{"compound": "Y2Sc2InN5", "space_group": "R3m, No. 160", "method": "HSE06", "calculated E_g [eV]": 1.56}
{"compound": "ordered Ga0.5Al0.5BP2", "space_group": "Pm, No. 6", "system": "under biaxial strain of -2.4% in the (100) plane", "method": "MGGAC", "calculated E_g [eV]": 0.81}
{"compound": "InBi3Sb4O12", "space_group": "P1, No. 1", "method": "HSE06", "calculated E_g [eV]": 3.46}
{"compound": "Ti3Ir2Pt", "space_group": "P4/mmm, No. 123", "system": "under biaxial strain of +1.2% in the (001) plane", "method": "HSE06", "calculated E_g [eV]": 0.00}
{"compound": "magnesium molybdate", "space_group": "I41/amd, No. 141", "method": "HSE06", "calculated E_g [eV]": 5.20, "measured": "MgMoO4 (C2/m): band gap 4.97 eV (single crystal, optical absorption edge)"}
{"compound": "TiAuGa", "space_group": "F-43m, No. 216", "system": "using the HfAuGa cell parameters", "method": "DD-r²SCANH", "calculated E_g [eV]": 0.80}
{"compound": "SrSc2In3", "space_group": "P4/mmm", "method": "HSE06", "calculated E_g [eV]": 0.00}
{"compound": "HfTiNi6", "space_group": "P-6m2", "method": "HSE06", "calculated E_g [eV]": 0.00}
{"compound": "ordered BaS0.2Se0.8", "space_group": "Immm, No. 71", "system": "+0.8% strain applied along the [010] axis", "method": "HSE06", "calculated E_g [eV]": 2.86}
{"compound": "ZrRhSb", "space_group": "F-43m, No. 216", "method": "BLYP", "calculated E_g [eV]": 1.12}
{"compound": "titanium dioxide", "space_group": "Pmmn, No. 59", "method": "WC", "calculated E_g [eV]": 3.00, "measured": "TiO2 (anatase, I41/amd): band gap 3.3 eV (approximate value)"}
{"compound": "InSbGeTe4", "space_group": "R3m, No. 160", "system": "under biaxial strain of +2% in the (0001) plane", "method": "rVV10", "remark": "doubtful: the gap is so narrow that the bands may be crossed or inverted", "calculated E_g [eV]": 0.05}
{"compound": "ordered Mg0.5Zn0.5O", "space_group": "Pmc21, No. 26", "method": "HSE06", "calculated E_g [eV]": 3.84, "measured": "Mg0.5Zn0.5O (alloy, P63mc): band gap 4.5 eV (film)"}
{"compound": "ordered Mg0.75Zn0.25Te", "space_group": "R-3m, No. 166", "method": "WC", "calculated E_g [eV]": 0.00}
{"compound": "ordered LaSe0.75S0.25At", "space_group": "Cm, No. 8", "method": "rVV10", "calculated E_g [eV]": 2.01}
{"compound": "Cu2ZnBr4", "space_group": "I-42m, No. 121", "method": "r²SCAN+D3(BJ)", "calculated E_g [eV]": 1.63}
{"compound": "Lu2Se3", "space_group": "R-3c", "method": "WC", "calculated E_g [eV]": 1.87}
{"compound": "1T-VSe2", "space_group": "P-3m1", "method": "rVV10", "calculated E_g [eV]": 0.00}
{"compound": "LaScNiCu", "space_group": "Amm2", "method": "r2SCAN", "calculated E_g [eV]": 0.00}
{"compound": "Rh2Co3", "space_group": "I4/mmm, No. 139", "method": "r2SCAN", "calculated E_g [eV]": 0.00}
{"compound": "V2Ir3Ga", "space_group": "P4/mmm", "method": "PBEsol+DMFT", "calculated E_g [eV]": 0.00}
{"compound": "KNaCdTe2", "space_group": "I-4m2", "method": "r²SCAN+D3(BJ)", "calculated E_g [eV]": 1.52}
{"compound": "Rb2LiRhBr6", "space_group": "P-3m1", "system": "+3% uniaxial strain along [11-20]", "method": "DD-r²SCANH", "calculated E_g [eV]": 4.29}
{"compound": "TiMo3S2Se6", "space_group": "P3m1", "method": "MS-PBEl", "calculated E_g [eV]": 0.00}
{"compound": "ZrTi2O6", "space_group": "Cm", "system": "at 10 GPa", "method": "HSE06", "calculated E_g [eV]": 4.82}
{"compound": "KRhTe2", "space_group": "C2/m, No. 12", "method": "r2SCAN", "calculated E_g [eV]": 0.73}
{"compound": "selenium dioxide", "space_group": "P212121, No. 19", "method": "HSE06", "calculated E_g [eV]": 4.75}
{"compound": "ordered In0.5Ga0.5As0.25P0.5Sb0.25", "space_group": "P2, No. 3", "system": "under 0.5 GPa pressure", "method": "HSEsol", "calculated E_g [eV]": 0.54}
{"compound": "YScIn2N4", "space_group": "P4/mmm, No. 123", "system": "(001)-plane biaxial strain: +3.6%, cell clamped out of plane", "method": "HSE06", "calculated E_g [eV]": 0.33}
{"compound": "Y3ScC2", "space_group": "R-3m, No. 166", "method": "HSE06", "calculated E_g [eV]": 0.00}
{"compound": "Ce2N2S", "space_group": "P-3m1", "method": "MGGAC", "calculated E_g [eV]": 1.22}
{"compound": "half-Heusler NbIrGe", "space_group": "F-43m", "method": "optB88-vdW", "calculated E_g [eV]": 0.60}